Calculated properties

Crystal & Symmetry & Case & experiment & Method & Remark & Result \\
\hline
indium monoiodide & - & two-dimensional structure, uniaxial strain of +1% in the sheet plane, transverse to the shortest primitive vector & - & PET-OMAD-S (machine-learned potential) & - & total energy per atom referenced to zero strain 0.094 meV atom⁻¹; 2D uniaxial stress σ (positive in tension) 0.052 N/m \\
Ga$_4$S$_2$SeTe & No. 156 & (0001)-plane biaxial strain: +0.5% & - & LDA & - & volume 23.6 Å³ per atom \\
Li4Nd6Mn12Pd & Im-3m & - & - & PBE & - & volume 19.7 Å³ per atom \\
GdPd3B & Pm-3m & - & volume = 14.25 Å³/atom (diffraction) & MACE-MPA-0 (machine-learned potential) & - & volume 16.2 Å³ per atom \\
Se$_6$SnWZr & No. 156 & - & - & rev-vdW-DF2 & - & volume 23.8 Å³ per atom \\
Bh-ordered CoPt & - & pressurized to 4 GPa & CoPt (P4/mmm) at ambient pressure: net moment = 1.2 μB/atom & rSCAN & - & total magnetic moment per atom 1.17 μB/atom \\
Cu$_5$Sn$_2$Te$_7$ & No. 5 & ε_[001] = -1%, uniaxial & - & LDA & - & electronic DOS in a window of about ±0.4 eV centered on the Fermi energy 0.274 states/eV per atom \\
CdZn3Te4 & Cm & - & - & PBEsol & - & shortest Cd nearest-neighbour distance 2.774 Å; distance from Cd to its farthest first-shell neighbor 2.795 Å \\
MgO$_4$Sn$_3$ & - & two-dimensional structure & - & LAK & - & average electron effective mass 1.48 m_e \\
F$_2$HP & No. 19 & +2% biaxial (001) strain at constant perpendicular cell length & - & r2SCAN+D3(BJ) & - & total energy per atom referenced to zero strain -0.241 meV atom⁻¹; mean biaxial stress (tension positive) 0.574 GPa \\
GeSnO4 & P21/c & - & - & PBE & - & lowest ω$_{opt}$(Γ) (< 0 if imaginary) 128.4 cm^-1 \\
isoferroplatinum (FePt$_3$) & - & - & - & LDA (VWN) & not the ground state & calculated band gap 0.00 eV \\
CPbSnTa & No. 156 & - & - & PBEsol & - & electronic DOS in a window of about ±0.2 eV centered on the Fermi energy 0.889 states/eV per atom \\
trigonal In2GaAlN4 & P3m1, #156 & P3m1 chemical order, 10% hetero-pairs & - & PBE & doubtful: it includes the strain energy of another functional's geometry & ΔE relative to the P3m1 ordered structure (20% unlike pairs) -4.314 meV atom⁻¹ \\
Ni6Ge2P & P-62m & at 6 GPa & - & PET-MAD-S 1.6 (machine-learned potential) & - & volume 11.1 Å³ per atom \\
SnGe3Te4 & C2/m & -3.6% uniaxial strain along [100], other dimensions held & - & r²SCAN & - & avg. NN distance r$_{NN}$ 2.949 Å; shortest Ge nearest-neighbour distance 2.919 Å; distance from Ge to its farthest first-shell neighbor 3.061 Å \\
Fe$_2$NaO$_3$ & No. 164 & - & - & PBE & not the ground state & total magnetic moment per atom 1.50 μB/atom \\
Te$_4$VW & - & two-dimensional structure & - & PBEsol & - & work function Φ 4.90 eV \\
rhombohedral antimony(III) iodide & - & +3% biaxial (0001) strain at constant perpendicular cell length & unstrained SbI3 (R-3): band gap = 2.2 eV & HSE06@PBE & - & calculated band gap 2.58 eV \\
4H-zinc monosulfide & No. 186 & - & volume = 19.81 Å³/atom (4-layer polytype, diffraction) & r²SCAN & - & volume 19.6 Å³ per atom \\
AsInNi$_2$ & No. 31 & - & - & MACE-MPA-0 (machine-learned potential) & without LO-TO splitting & highest-frequency Γ mode without LO–TO splitting 245 cm^-1 \\
GeSb2Te4 & I-4m2 & - & GeSb2Te4 (phase not stated): formation enthalpy = -92 kJ/mol & PBEsol & - & formation energy 0.00 eV per atom \\
Ru$_3$W & No. 166 & - & - & r²SCAN & - & volume 14.4 Å³ per atom \\
CdP$_2$Ru & No. 160 & - & - & SevenNet-0 (machine-learned potential) & doubtful: it relaxed to a cell whose proportions differ from the given one's by over 8% & volume 18.3 Å³ per atom \\
C$_2$SiTa & No. 160 & - & - & PBE & - & calculated density 7.796 g/cc; avg. NN distance r$_{NN}$ 1.968 Å; a 3.210 Å; lattice constant c 16.68 Å; average distance from the Ta site to its 4 nearest neighbors 2.086 Å \\
wurtzite zinc monoxide & No. 186 & (0001)-plane biaxial strain: +3% & unstrained ZnO (P63mc): volume = 11.80 Å³/atom (diffraction) & PBEsol & - & volume 12.1 Å³ per atom \\
C$_3$NbTaTi & No. 107 & +1% [110] uniaxial strain, lateral dimensions fixed & - & r2SCAN+rVV10 & - & calculated band gap 0.00 eV \\
CHf$_2$N$_3$Zr$_2$ & No. 166 & - & - & PBE & - & a 3.251 Å; lattice constant c 31.88 Å; calculated density 10.13 g/cc; avg. NN distance r$_{NN}$ 2.273 Å; shortest C nearest-neighbour distance 2.294 Å; distance from C to its farthest first-shell neighbor 2.294 Å \\
palladium monosilicide & No. 225 & pressurized to 1.5 GPa & PdSi (Pnma) at ambient pressure: volume = 14.65 Å³/atom (diffraction) & PBE & - & volume 16.1 Å³ per atom \\
Sr2LuNbO6 & P4/mmm & - & - & SevenNet-l3i5 (machine-learned potential) & - & lowest ω$_{opt}$(Γ) (< 0 if imaginary) -250.6 cm^-1 \\
Si$_2$Th$_3$ & No. 127 & - & - & SevenNet-l3i5 (machine-learned potential) & without LO-TO splitting & highest-frequency Γ mode without LO–TO splitting 310 cm^-1 \\
CdHgSe$_2$ & No. 123 & input structure: Amm2 (No. 38) & - & SevenNet-l3i5 (machine-learned potential) & - & ΔE relative to P4/mmm 0.00 meV atom⁻¹ \\